Calculated properties

Crystal	Symmetry	System	Theory	Remark	Result	observed
trigonal RhCuAl	P3m1	P = 9 GPa	DFT (PBEsol)	-	electronic DOS in a window of about ±0.2 eV centered on the Fermi energy 0.431 states/eV per atom; avg. Fermi velocity v<sub>F</sub> 5.746 10⁵ m/s	-
rhombohedral NbSTe	R3m	constrained to the ReSTe lattice	rev-vdW-DF2	-	electronic DOS in a window of about ±0.2 eV centered on the Fermi energy 1.669 states/eV per atom; avg. Fermi velocity v<sub>F</sub> 1.541 10⁵ m/s	-
rhombohedral CuNiSeTe	R3m	P = 12 GPa	r2SCAN meta-GGA	-	electronic DOS in a window of about ±0.2 eV centered on the Fermi energy 0.519 states/eV per atom; avg. Fermi velocity v<sub>F</sub> 5.929 10⁵ m/s	-
monoclinic Pt<sub>2</sub>AuAg	C2/m	under +3.38% shear between [100] and [010]	DFT (PBEsol)	-	electronic DOS in a window of about ±0.2 eV centered on the Fermi energy 0.492 states/eV per atom; E(ε) − E(0) 1.807 meV per atom; tangential stress 1.114 GPa	-
orthorhombic TiPtSi<sub>4</sub>	Amm2	-	DFT (PBE)	-	electronic DOS in a window of about ±0.2 eV centered on the Fermi energy 0.515 states/eV per atom	-
tetragonal Fe<sub>2</sub>Co<sub>5</sub>	I4/mmm	-1% (001) biaxial strain	DFT-LDA	doubtful	electronic DOS in a window of about ±0.2 eV centered on the Fermi energy 1.526 states/eV per atom; spin polarisation near the Fermi level -10.55 %; maximum local spin moment 1.278 Bohr magnetons; E(ε) − E(0) 2.716 meV per atom; average of the two in-plane principal stresses (tension taken as positive) -4.609 GPa	-
orthorhombic TaOS	Cmmm	P = 8 GPa	DFT (PBEsol)	-	electronic DOS in a window of about ±0.2 eV centered on the Fermi energy 0.480 states/eV per atom	-
trigonal FeRhNi<sub>2</sub>	P3m1	-	DFT (PBE)	doubtful	electronic DOS in a window of about ±0.2 eV centered on the Fermi energy 1.463 states/eV per atom; c-axis unscreened plasma energy 3.987 eV	-
monoclinic ordered P<sub>2</sub>S<sub>1.5</sub>Se<sub>1.5</sub>	Cm	+1.2% (001) biaxial strain	PBE+D3(BJ)	doubtful	electronic DOS in a window of about ±0.2 eV centered on the Fermi energy 0.118 states/eV per atom	-
rhombohedral PbNi<sub>3</sub>SnS<sub>2</sub>	R-3m	+1.2% (0001) biaxial strain	RPBE	-	electronic DOS in a window of about ±0.2 eV centered on the Fermi energy 0.498 states/eV per atom; E(ε) − E(0) 1.151 meV per atom; average of the two in-plane principal stresses (tension taken as positive) 0.906 GPa	-
TiTaO4	Cmmm	on the lattice of TiVO4	r2SCAN meta-GGA	-	electronic DOS in a window of about ±0.2 eV centered on the Fermi energy 0.494 states/eV per atom	-
hexagonal CrNbC<sub>2</sub>	P-6m2	-	r2SCAN meta-GGA	-	electronic DOS in a window of about ±0.2 eV centered on the Fermi energy 0.578 states/eV per atom; avg. Fermi velocity v<sub>F</sub> 3.052 10⁵ m/s	-
hcp Tm	P63/mmc	-2% uniaxial strain along [11-20]	DFT (PBEsol)	-	electronic DOS in a window of about ±0.2 eV centered on the Fermi energy 8.675 states/eV per atom; avg. Fermi velocity v<sub>F</sub> 0.443 10⁵ m/s; spin polarisation near the Fermi level -88.86 %; maximum local spin moment 1.203 Bohr magnetons; tension-positive uniaxial stress -0.627 GPa	unstrained Tm (hexagonal, P63/mmc): ordered moment = 7 μB (for Tm, neutron diffraction)
orthorhombic CoPt<sub>2</sub>Ni	Cmmm	-	DFT-LDA	-	electronic DOS in a window of about ±0.2 eV centered on the Fermi energy 1.385 states/eV per atom; avg. Fermi velocity v<sub>F</sub> 2.853 10⁵ m/s; spin polarisation near the Fermi level -49.94 %; maximum local spin moment 1.747 Bohr magnetons	-
trigonal Ir<sub>2</sub>NiGe<sub>2</sub>Si	P3m1	constrained to the Co<sub>2</sub>NiGe<sub>2</sub>Si lattice	r2SCAN meta-GGA	-	electronic DOS in a window of about ±0.2 eV centered on the Fermi energy 0.218 states/eV per atom	-
hexagonal TiReSe<sub>4</sub>	P-6m2	-	rev-vdW-DF2	-	electronic DOS in a window of about ±0.2 eV centered on the Fermi energy 0.724 states/eV per atom	-
α-Ti	-	-	r2SCAN meta-GGA	-	electronic DOS in a window of about ±0.2 eV centered on the Fermi energy 0.909 states/eV per atom; avg. Fermi velocity v<sub>F</sub> 3.141 10⁵ m/s; shear modulus (VRH average) 56.80 GPa; Young's modulus (Voigt–Reuss–Hill average) 147.1 GPa; C11 199.5 GPa; C12 81.86 GPa	shear modulus = 44 GPa (alpha, hcp, commercially pure), Young's modulus = 110 GPa (approximate), C11 = 162 GPa (hcp alpha, single crystal, ultrasonic), C12 = 92 GPa (hcp, single crystal, 298 K)
Ge2ScGaSe5	P3m1, trigonal	-	rev-vdW-DF2	doubtful	electronic DOS in a window of about ±0.2 eV centered on the Fermi energy 0.103 states/eV per atom	-
BaCo2CO	Fmmm	-	DFT (PBEsol)	-	electronic DOS in a window of about ±0.2 eV centered on the Fermi energy 0.465 states/eV per atom; maximum local spin moment 0.000 Bohr magnetons	-
hexagonal LaAg<sub>3</sub>Si<sub>2</sub>	P6/mmm	-	DFT-LDA	-	electronic DOS in a window of about ±0.2 eV centered on the Fermi energy 0.448 states/eV per atom	-
hexagonal NbWCo<sub>6</sub>	P-6m2	+2.4% biaxial (0001) strain at constant perpendicular cell length	DFT (PBE)	-	electronic DOS in a window of about ±0.2 eV centered on the Fermi energy 1.000 states/eV per atom	-
cubic LiCd	Fd-3m	constrained to the LiAl lattice	r2SCAN meta-GGA	-	electronic DOS in a window of about ±0.2 eV centered on the Fermi energy 0.281 states/eV per atom; avg. Fermi velocity v<sub>F</sub> 11.62 10⁵ m/s	-
rhombohedral CuCrNI	R3m	-	r2SCAN+rVV10	not the ground state	electronic DOS in a window of about ±0.2 eV centered on the Fermi energy 0.457 states/eV per atom; avg. Fermi velocity v<sub>F</sub> 2.860 10⁵ m/s; spin polarisation near the Fermi level 72.43 %; maximum local spin moment 3.281 Bohr magnetons	-
Ge2ScGaTe5	P3m1	-	r2SCAN meta-GGA	-	electronic DOS in a window of about ±0.2 eV centered on the Fermi energy 0.336 states/eV per atom	-
tetragonal Sr<sub>2</sub>HfMnO<sub>6</sub>	P4/mmm	-	TPSS	not the ground state; doubtful	electronic DOS in a window of about ±0.2 eV centered on the Fermi energy 0.137 states/eV per atom; spin polarisation near the Fermi level 22.31 %	-
D022 TiAl<sub>3</sub>	-	P = 6 GPa	DFT (PBE)	-	electronic DOS in a window of about ±0.2 eV centered on the Fermi energy 0.413 states/eV per atom; avg. Fermi velocity v<sub>F</sub> 4.750 10⁵ m/s	-
tetragonal TlAl<sub>2</sub>CAs	P4mm	-	DFT (PBEsol)	doubtful	electronic DOS in a window of about ±0.2 eV centered on the Fermi energy 0.107 states/eV per atom	-
TiVGe2Si2	F222	-	r2SCAN meta-GGA	-	electronic DOS in a window of about ±0.2 eV centered on the Fermi energy 0.340 states/eV per atom	-
rhombohedral TaSiC<sub>2</sub>	R3m	-	DFT-LDA	-	electronic DOS in a window of about ±0.2 eV centered on the Fermi energy 0.390 states/eV per atom; avg. Fermi velocity v<sub>F</sub> 3.720 10⁵ m/s	-
bcc Ru	-	-	DFT (PBE)	-	electronic DOS in a window of about ±0.2 eV centered on the Fermi energy 1.912 states/eV per atom; avg. Fermi velocity v<sub>F</sub> 3.795 10⁵ m/s	-
trigonal MgSi<sub>2</sub>	P-3m1	-	DFT (PBE)	-	electronic DOS in a window of about ±0.2 eV centered on the Fermi energy 0.198 states/eV per atom; avg. Fermi velocity v<sub>F</sub> 8.744 10⁵ m/s	-
orthorhombic W<sub>2</sub>Ta<sub>3</sub>	Fmmm	-3% strain applied along the [100] axis	r2SCAN+D3(BJ)	-	electronic DOS in a window of about ±0.2 eV centered on the Fermi energy 0.823 states/eV per atom	-